Cs3Cu2Br5 (Pnma): theory against experiment

### Volume
| source | value | notes |
|---|---|---|
| r²SCAN+rVV10 | 34.58 Å³/atom | calculated |
| lab | 35.68 Å³/atom | diffraction |